Within PET-OMAD-S (machine-learned potential), Li2BiNbO6 [R3, no. 146] is found to have a bulk modulus of 107 GPa. ordered AlSb0.75As0.25 [P-43m, no. 215] was studied in PBE, where its bulk modulus equals 53 GPa. InB3Al2N6 [Cm, no. 8] was studied in PET-MAD-S 1.6 (machine-learned potential), where its bulk modulus equals 204 GPa. Within PET-OMAD-S (machine-learned potential), Ta2MoSi6 [C222, no. 21] is found to have a bulk modulus of 184 GPa. AgCu3O2 [R-3m, no. 166] was studied in PBE+U+D3(BJ), where its bulk modulus equals 82 GPa. strontium zincate (SrZnO2) [P3m1, no. 156] (at 0.5 gigapascals) was studied in CHGNet 0.3.0 (machine-learned potential), where its bulk modulus equals 84 GPa. Within PET-MAD-S 1.6 (machine-learned potential), ScGa2Al3N6 [Cm, no. 8] is found to have a bulk modulus of 186 GPa. CaHfNi2C2 [P-4m2] was studied in PET-OMat-S (machine-learned potential), where its bulk modulus equals 126 GPa. Within PBE, Si7C [P-43m] is found to have a bulk modulus of 104 GPa. Al2AsSb [P3m1] was studied in r2SCAN, where its bulk modulus equals 63 GPa. Within PET-OMat-S (machine-learned potential), Ga7PSb6 [R3m, no. 160] is found to have a bulk modulus of 46 GPa. Within PBEsol, Ge [Cmcm] is found to have a bulk modulus of 59 GPa. Experimentally, Ge (diamond, Fd-3m) has a bulk modulus of 77.2 GPa (298 K). Cs2AgCuO2 [C2/m, no. 12] was studied in PBEsol, where its bulk modulus equals 22 GPa. YAg2 [P6/mmm] was studied in MACE-MPA-0 (machine-learned potential), where its bulk modulus equals 56 GPa. Within MACE-MPA-0 (machine-learned potential), BaSrTiPbO6 [F-43m, no. 216] is found to have a bulk modulus of 135 GPa. NiFe5Pt2 [Cmmm, no. 65] was studied in MACE-MPA-0 (machine-learned potential), where its bulk modulus equals 179 GPa. Within MACE-MPA-0 (machine-learned potential), MgCu5O6 [P3m1, no. 156] is found to have a bulk modulus of 129 GPa. YSc2N3 [P-3m1, no. 164] was studied in PET-OMAD-S+D3(BJ) (machine-learned potential), where its bulk modulus equals 198 GPa. YInN2 [P4/nmm, no. 129] was studied in PBE, where its bulk modulus equals 154 GPa. Within PBE, ScH2F [P4/mmm] is found to have a bulk modulus of 56 GPa. 2H-WS2 [P63/mmc] was studied in LDA, where its bulk modulus equals 75 GPa. When it is measured, the bulk modulus is 61 GPa. disodium oxide (Na2O) [Pn-3m, no. 224] was studied in PET-OMat-S (machine-learned potential), where its bulk modulus equals 26 GPa. Experiment gives Na2O (Fm-3m) a bulk modulus of 55.6 GPa (synchrotron powder X-ray diffraction in a diamond anvil cell). Within r2SCAN+D3(BJ), GaAl3P2Sb2 [P-4m2, no. 115] is found to have a bulk modulus of 73 GPa. In2Ga3AlAs6 [P3m1, no. 156] was studied in SevenNet-0 (machine-learned potential), where its bulk modulus equals 50 GPa.